1. VW3 (Immm), (010) biaxial strain, ε = -1.6%: DFT-r2SCAN maximum first-shell bond length around vanadium 2.723 angstrom, ε_zz (z normal to the (010) plane) 1.486 %
2. LaTlSeTe (R3m): TPSS reciprocal of the direction-averaged inverse hole effective mass 0.317 m_e
3. YNi2P2 (P4/nmm), at the lattice parameters of YIr2P2: SCAN mean density of states in a window of roughly ±0.2 eV centred on E_F 0.386 states/eV per atom
4. KLuFeCl6 (P312): TPSS maximum atom-resolved spin moment 3.537 Bohr magnetons
5. CuMn2InS4 (I-42m): r2SCANh total magnetic moment per atom 0.00 Bohr magnetons per atom
6. RuGe (C2/m): DFT-PBEsol volume per atom 15.0 Å^3/atom
7. Tl2MgH4 (I4/mmm): DFT-HSE06 formation energy per atom 0.17 eV/atom
8. AlInCr2O8 (P-3m1), at the lattice parameters of ScInCr2O8: DFT-PBEsol Hill shear modulus 17.98 GPa, polycrystalline Young's modulus (Hill) 44.33 GPa, elastic stiffness constant C11 110.1 GPa, elastic stiffness constant C12 32.80 GPa, elastic stiffness constant C13 6.20 GPa
9. NbGeO4 (I-4), on the lattice of VGeO4: PBEsol+DMFT long-time d-shell moment in the paramagnet (maximum over sites) 0.718 Bohr magnetons, largest instantaneous d-shell moment m_inst 1.482 Bohr magnetons
10. LaScAl2O6 (Imm2), under biaxial strain of +1.6% in the (001) plane, other dimensions fixed: DFT-r2SCAN average distance from each atom to its closest neighbor 1.981 angstrom, shortest Sc–neighbor distance in the first coordination shell 2.156 angstrom, maximum first-shell bond length around scandium 2.193 angstrom
11. CsRb3Gd4S8 (R-3m): DFT-PBEsol total magnetic moment per atom 1.75 Bohr magnetons per atom
12. Ca4FeNi2C5 (C2/m), (001) biaxial strain, ε = -1.5%: DFT-PBEsol (remark: not the ground state) lattice parameter a 10.82 angstrom, cell length b 3.678 angstrom, c lattice constant 9.832 angstrom, ρ 3.606 g/cm³, average distance from each atom to its closest neighbor 1.875 angstrom, shortest Ca–neighbor distance in the first coordination shell 2.507 angstrom
13. PuPd2Si2 (I4/mmm), (110) biaxial strain, ε = +0.8%: DFT-HSE06 computed VBM–CBM gap 0.00 eV
14. Ru2IrO6 (P-3m1): PBEsol+U computed VBM–CBM gap 0.00 eV
15. Pt5Ni3 (I-4m2): EAM (force field) volume per atom 13.3 Å^3/atom
16. lanthanum scandate (P2/c), at the lattice parameters of LaLuO3: DFT-r2SCAN CBM effective mass 1.46 m_e
17. Hf2ReCo3 (P6_3/mmc): HISS computed VBM–CBM gap 0.00 eV
18. MnCo3Ga2 (P-3m1), uniaxial strain ε = +2.4% along [1-100]: DFT-PBEsol volume per atom 11.4 Å^3/atom
19. Fe2IrZn (Cmmm), FM configuration: rMS-RPBEl volume per atom 12.9 Å^3/atom
20. lead hafnate (P6_3/mmc): DD-PBE0 computed VBM–CBM gap 4.24 eV [lab value: PbHfO3 (perovskite, Pbam): band gap 3.4 eV (optical measurement)]
21. Pt2Ni2AgRu3 (I4mm), at the lattice parameters of Pt2Ni2CuRu3: MS0 computed VBM–CBM gap 0.00 eV
22. In3AlGa2P3Sb3 (P31m), at the lattice parameters of In3AlGa2As3Sb3: PET-MAD-S 1.6 (machine-learned potential) Hill shear modulus 28.09 GPa, polycrystalline Young's modulus (Hill) 69.71 GPa, elastic stiffness constant C11 86.20 GPa, elastic stiffness constant C12 28.71 GPa, elastic stiffness constant C13 17.39 GPa, elastic stiffness constant C33 103.8 GPa
23. TiFe4In (F-43m): DFT-r2SCAN (remark: doubtful) elastic stiffness constant C44 93.63 GPa, maximum atom-resolved spin moment 2.493 Bohr magnetons, Hill-averaged Poisson ratio 0.229, longitudinal sound speed in the polycrystalline material 5.435 km s⁻¹, transverse elastic wave velocity in the polycrystal 3.221 km s⁻¹, θ_D from the mean sound velocity 443.0 K
24. brookite TiO2 (Pbca), -0.75% biaxial strain in the (001) plane: Buckingham (force field) total energy per atom referenced to zero strain 1.093 meV per atom, mean in-plane stress σ_∥ (positive = tensile) -2.221 GPa